First-principles data

compound; symmetry; case; lab value; theory; remark; result
perovskite sodium magnesium hydride; -; -; -; DFT (r2SCAN); -; "crystal density 1.52 g/cm^3; energy above the convex hull of competing phases -16 meV atom⁻¹; atomization energy per atom 2.26 eV/atom"
Zr₇Sb₂N₆; P3̄m1; -; -; DFT (r2SCAN); -; net magnetization 0.00 μB/atom
Sr₂Au₂O₇; Imma; -; -; DFT (r2SCAN); -; mean atomic volume 13.5 Å^3/atom
V₂Mo₂O₁₁; P1; no spin; -; r2SCAN+rVV10; -; mean atomic volume 13.4 Å^3/atom
Ta₂In; P4/nmm; -; -; r2SCAN+rVV10; -; formation energy from the elements 0.12 eV/atom
CuHgBe2GaTe5; C2; -; -; r2SCAN+rVV10; -; net magnetization 0.00 μB/atom
CuSi₂O₅; P2₁/c; -; -; r2SCAN+U+rVV10; -; "shear modulus G 50 GPa; Young's modulus 125 GPa"
NaMg₂Hf₂Zr; P6̄m2; -; -; r2SCAN+rVV10; -; "crystal density 6.07 g/cm^3; energy above the convex hull of competing phases 116 meV atom⁻¹; atomization energy per atom 3.91 eV/atom; DOS at EF 0.92 per eV per atom"
Mg₃SiO; C2/c; -; -; a fit to the RPA's screening (on r2SCAN's bands); -; range-separation parameter μ 1.10 Å⁻¹
half-Heusler titanium cobalt antimonide; F4̄3m; Hᵢ; -; DFT (r2SCAN); -; "binding energy of a single interstitial H atom -1.30 eV; change in cell volume induced by one extra hydrogen atom 3.6 Å³; ΔM_tot of the cell on adding one H atom 0.79 μB"
Ag₁₆Al₁₅SbTe₈S₂₄; P1; no spin; -; r2SCANh; -; crystal density 4.45 g/cm^3
CdIn₂Se₃S; R3̄m; -; -; hybrid DFT (HSE06); -; "theoretical Eg (direct) 1.35 eV; theoretical band-gap energy (incl. SOC) 1.23 eV"
gallium arsenide; -; (331) slab; GaAs (zinc-blende, F-43m): surface energy = 0.86 J/m² ((110) face); r2SCAN+rVV10; may be polar; surface energy 1.13 J/m²
zinc chromate; Cmcm; -; -; r2SCAN+rVV10; -; net magnetization 0.00 μB/atom
MnBe₂P₂; P3̄m1; -; -; r2SCANh; -; formation energy from the elements -0.45 eV/atom
tetragonal bismuth oxybromide; P4/nmm; (001) slab; BiOBr (P4/nmm): ionisation energy = 5.94 eV (as-prepared powder, UPS); r2SCAN+rVV10; -; "semi-local DFT ionization potential (IP) 7.44 eV; electron affinity (semilocal DFT) 4.90 eV"
CaFeTi(PO₄)₃; R3c; -; -; hybrid DFT (HSE06); -; formation energy from the elements -2.61 eV/atom
Tl₂InTi₁₅O₁₂Te₆; P4/mmm; -; -; DFT (r2SCAN); -; mean atomic volume 17.1 Å^3/atom
Ta3Se7; P-3; -; -; r2SCAN+rVV10; -; mean atomic volume 23.5 Å^3/atom
Al₅P₃Te₃; P6₃; -; -; DFT (r2SCAN); -; "crystal density 3.22 g/cm^3; energy above the convex hull of competing phases 39 meV atom⁻¹; atomization energy per atom 3.80 eV/atom"
Li8PbHg4Sn3Te16; P-4; -; -; r2SCAN+rVV10; -; mean atomic volume 32.8 Å^3/atom
Al₁₅Ti₈IrO₄₀; Pm; (101̄) slab; -; DFT (r2SCAN); -; surface energy 1.07 J/m²
ordered W₀.₃₇₅Mo₀.₆₂₅; Pmm2; -; -; DFT (r2SCAN); -; net magnetization 0.00 μB/atom
CF-type monocalcium aluminate; -; -; CaAl2O4 (P21/c): volume = 12.73 Å³/atom (diffraction); HSEsol; -; mean atomic volume 9.2 Å^3/atom
NaAl₅Ge; P4/nmm; -; -; r2SCAN+rVV10; -; formation energy from the elements -0.07 eV/atom
Nb₇V₈AsO₃₂; P1; -; -; hybrid DFT (HSE06); the magnetic order is undecided; "largest atomic magnetic moment 1.49 μB; magnetization 0.18 T; energy gain of the FM state over the most stable alternative spin configuration -16 meV per magnetic atom"
LiNb₈O₉; Pmmm; -; -; DFT (r2SCAN); -; mean atomic volume 12.3 Å^3/atom
ordered Na₀.₅Li₁.₅S; P2₁/m; -; -; DFT (r2SCAN); -; net magnetization 0.00 μB/atom
Co₃Cu₅C; P3̄m1; -; -; DFT (r2SCAN); -; net magnetization 0.00 μB/atom
Bi₂Se₂S; R3̄m; (0001) slab; -; DFT (r2SCAN); -; surface energy 0.04 J/m²
GeSb(PO₄)₃; R3̄; -; -; hybrid DFT (HSE06); -; theoretical Eg (direct) 5.42 eV
hexagonal GeSb4Te7; P-3m1; (0001) surface; -; r2SCAN+rVV10; -; "electron affinity (semilocal DFT) 4.28 eV; semi-local DFT ionization potential (IP) 4.63 eV"